Computed values

LDA gives Na2Sn2O3 (space group No. 166) a formation energy of -1.56 eV per atom.
MACE-MPA-0 (machine-learned potential) gives Ga6SbBi5 (space group No. 25) a formation energy of -0.02 eV per atom.
r2SCAN predicts that NbWO5 (space group No. 107) has a formation energy of -2.36 eV per atom.
SevenNet-l3i5 (machine-learned potential) gives ZnGa2Se2Te2 (space group No. 5) a formation energy of -0.51 eV per atom.
PBEsol predicts that H2Cd2SiO5 (space group Imm2) has a formation energy of -1.61 eV per atom.
PBE+U predicts that Ba5V3Mn2O15 (space group P-3m1) has a formation energy of -2.71 eV per atom.
PBE predicts that NaCl-type lithium iodide has a formation energy of -1.42 eV per atom. Experiment gives it a formation enthalpy of -270.3 kJ/mol (cubic, 298 K).
rSCAN predicts that BaSrHf2O6 (space group No. 225) (remark: doubtful: it includes the strain energy of another functional's geometry) has a formation energy of -3.72 eV per atom.
PBEsol gives Ti5NbC3N3 (space group P3m1) (remark: doubtful: it includes the strain energy of another functional's geometry) a formation energy of -1.35 eV per atom.
PBEsol predicts that hafnium titanate (space group No. 115) (remark: doubtful: it includes the strain energy of another functional's geometry) has a formation energy of -3.45 eV per atom. Measurements on HfTiO4 (orthorhombic alpha-PbO2 type, disordered, Pbcn) find a formation enthalpy of -2034 kJ/mol (powder, 298 K, oxide-melt solution calorimetry with tabulated oxide enthalpies).
PBEsol predicts that Ta3Mo3C2N (space group No. 143) has a formation energy of -0.55 eV per atom.
PBE+U predicts that CrAsPO7 (space group No. 4) has a formation energy of -2.08 eV per atom.
LDA gives CaScNH2 (space group No. 187) (remark: doubtful: it includes the strain energy of another functional's geometry) a formation energy of -0.63 eV per atom.
PBE predicts that Pt3Se4Te2 (space group No. 156) (remark: doubtful: it includes the strain energy of another functional's geometry) has a formation energy of -0.36 eV per atom.
PBE+D3(BJ) gives MgZn5O6 (space group No. 146) (remark: doubtful: it includes the strain energy of another functional's geometry) a formation energy of -1.64 eV per atom.
r2SCAN gives Sr2HfTiO6 (space group No. 38) a formation energy of -3.52 eV per atom.